crystal	symmetry	system	theory	remark	result	measured
rock-salt MnS	-	-	r2SCAN+U+rVV10	-	largest atomic moment 4.41 μB; magnetisation 0.00 T; lead of parallel spins over the best other order -64 meV per magnetic atom	ordered moment 5 μB (α, for Mn, 4.2 K)
Ba1 O6 Sb2	P-31m	(10-12) facet	r2SCAN	-	surface energy 0.88 J/m²	-
B1 W2	I4/mcm	(312) facet	r2SCAN	-	work function 4.58 eV	-
Sb1 Y1 Zr1	I4/mmm	-	r2SCAN	-	formation energy -0.94 eV per atom	-
Sr8VMn15Sb16	Cm	-	r2SCAN+rVV10	-	largest atomic moment 4.24 μB; magnetisation 0.02 T; lead of parallel spins over the best other order -222 meV per magnetic atom	-
Pd3 Se4	R-3m	-	r2SCAN+rVV10	-	shear modulus 26 GPa; Young's modulus 70 GPa	-
MgSb2O6	P42/mnm	-	HSE06	-	theoretical least direct gap 3.30 eV; density 6.02 g/cm³; energy above competing phases -141 meV/atom	optical gap 4.3 eV (powder, optical), density 5.7 g/cm³ (bystromite)
Cu2CdSiTe2Se2	Fmm2	-	HSE06	-	theoretical band gap 1.18 eV	-
hexagonal Gd2O2S	P-3m1	-	HSE06	-	theoretical least direct gap 4.32 eV; theoretical band gap with spin-orbit coupling 4.04 eV	optical gap 4.6 eV (roughly, at an unstated temperature)
orthorhombic ZnGeN2	-	-	HSE06	-	theoretical least direct gap 3.30 eV	band gap 3.4 eV (beta-NaFeO2-type orthorhombic, powder, UV-vis diffuse reflectance)
Ge11 Hf1 N16	Pm	(100) facet	r2SCAN	may be polar	surface energy 1.76 J/m²	-
Ca4Sn2O	I41/amd	(001) surface	r2SCAN+rVV10	-	surface energy 0.54 J/m²	-
La5 Se8 Tl1	I-4	-	r2SCAN+rVV10	-	volume 27.2 Å³ per atom	-
B4 Ca1 Nb1	P6/mmm	interstitial bromine atom	r2SCAN	-	binding energy of one added Br atom -7.97 eV; volume that one added Br atom takes up 22.4 Å³; change of the cell's net moment with one Br atom added 0.00 μB	-
Al1 Ga1 O4 Zn1	Imma	-	HSE06	-	theoretical least direct gap 5.16 eV	-
beta-NaFeO2-type MgSiN2	-	interstitial sodium atom	r2SCAN	may include the filling of a band	binding energy of one added Na atom -6.49 eV; voltage for one added Na atom -6.49 V	-